Simulation summary

With PBEsol, we obtain for C4S6 (space group No. 14) (remark: doubtful: it includes the strain energy of another functional's geometry) a ΔH_f of 0.29 eV atom⁻¹.
Calculations on Ga4NP2Sb (space group P3m1) with PET-OMat-S (machine-learned potential) yield a stiffness matrix element C44 of 31.97 GPa, a Poisson's ratio (Voigt–Reuss–Hill average) of 0.303, an estimated Vickers hardness (empirical correlation) of 4.608 GPa, an isotropic aggregate V_P of 4.729 km/s, a transverse sound velocity v_t of the polycrystalline aggregate of 2.514 km/s and a Θ_D (elastic) of 305.6 K.
With r²SCAN+rVV10, we obtain for SnNb3S6 (space group No. 182) a calculated electronic band gap of 0.00 eV.
Calculations on Al3NiPd2Zr3 (space group No. 189) (uniaxial strain ∥ [11-20]: +0.5%) with PBEsol yield a volume per atom of 16.8 Å³/atom.
Calculations on SnZnRb2Te4 (space group No. 121) (uniaxial strain ∥ [001]: -1%) with PBEsol yield a hole conductivity effective mass (directional harmonic mean) of 0.649 m_e, a strain energy per atom of 0.533 meV per atom and a uniaxial stress σ (positive in tension) of -0.458 GPa.
Calculations on CuPt8 (space group No. 139) with MACE-MPA-0 (machine-learned potential) yield a ΔH_f of -0.05 eV atom⁻¹.
Calculations on CIF3 (space group No. 36) ((010) in-plane biaxial strain of -0.75%) with TASK yield a calculated smallest valence-to-conduction band gap at the same k-point of 4.491 eV.
With LDA, we obtain for Au2Li (space group No. 227) a lowest zone-center optical phonon frequency (negative if imaginary) of 33.24 cm-1.
With LDA+U, we obtain for VPO5 (space group P4/nmm) (started as P4/nmm) a volume per atom of 10.7 Å³/atom. Measurements on VPO5 (Pnma) find a volume of 11.87 Å³/atom (diffraction).
Calculations on MgCN2 (space group No. 12) with revM11 yield a calculated electronic band gap of 10.39 eV.
Calculations on Rb2CaSnTe4 (space group I-42m) with LDA (remark: doubtful: it includes the strain energy of another functional's geometry) yield a ΔH_f of -0.90 eV atom⁻¹.
With LDA, we obtain for SnSi5C6 (space group No. 146) (uniaxial strain ∥ [0001]: -3%) an electron effective mass of 0.33 m_e.
Calculations on Al2In4Sb3As3 (space group No. 115) (biaxially strained by +2.4% in the (001) plane, cell otherwise fixed) with r2SCAN yield an average nearest-neighbor distance of 2.689 Å, a minimum first-shell distance around Sb of 2.704 Å and a largest Sb–ligand distance in the first coordination shell of 2.835 Å.
Calculations on AuNi2In2 (space group I4mm) with optB88-vdW (remark: doubtful: it includes the strain energy of another functional's geometry) yield a ΔH_f of 0.12 eV atom⁻¹.
With SevenNet-0 (machine-learned potential), we obtain for AuCuK2Cl6 (space group No. 139) a volume per atom of 27.0 Å³/atom.
Calculations on Li3SbO4 (space group No. 139) with r2SCAN yield an electron effective mass of 0.63 m_e.
With HSE06, we obtain for NiK4O4 (space group No. 12) a calculated electronic band gap of 1.41 eV.
With r2SCAN, we obtain for Na2SiMoN4 (space group No. 82) ((001) in-plane biaxial strain of +1.5%) an electron effective mass of 2.25 m_e.
Calculations on Y6AsBi3Sb2 (space group No. 5) (uniaxial strain ∥ [100]: +1.5%) with TASK yield a DOS near E_F (about ±0.4 eV) of 0.074 states/eV per atom.
Calculations on RhFeMnGe (space group No. 216) ((111) in-plane biaxial strain of -2.4%) with r2SCAN yield a DOS near E_F (about ±0.2 eV) of 0.597 states/eV per atom, an average band velocity magnitude at E_F of 2.102 10⁵ m/s, an electron spin polarization in an energy window around E_F of 71.38 %, a max. atomic spin moment m_s of 3.301 μB, an orbital part of the moment on the most strongly magnetic element of 0.026 μB and a strain energy per atom of 18.43 meV per atom.
Calculations on ScGe3 (space group No. 63) with MACE-MPA-0 (machine-learned potential) yield a G_VRH of 53.01 GPa, a Hill-averaged Young's modulus of 128.4 GPa, a Poisson's ratio (Voigt–Reuss–Hill average) of 0.211, an isotropic aggregate V_P of 4.996 km/s, a transverse sound velocity v_t of the polycrystalline aggregate of 3.022 km/s and a Θ_D (elastic) of 374.0 K.
With PBEsol, we obtain for CsHg2InTe4 (space group I222) an electron effective mass of 0.24 m_e.
Calculations on Sc2PAlO6 (space group R3) with mBEEF yield a calculated smallest valence-to-conduction band gap at the same k-point of 3.309 eV.
With LDA, we obtain for C10H20MgO12 (space group No. 2) (pressure: 1.5 GPa) an electron effective mass of 1.91 m_e.